Fe3CoB4 [Pm], -1.5% biaxial strain in the (001) plane; PBE; cell volume per atom: 8 A^3/atom
CdS [P3m1], +1.5% biaxial strain in the (0001) plane; r2SCAN; cell volume per atom: 26 A^3/atom [experiment: unstrained CdS (F-43m): volume 24.81 Å³/atom (diffraction)]
AlNbO₄ (aluminum niobate) [P4̄m2]; SevenNet-0+D3(BJ) (machine-learned potential); cell volume per atom: 10 A^3/atom
B1 In1 N2 [R3m]; PET-OMat-S (machine-learned potential); cell volume per atom: 11 A^3/atom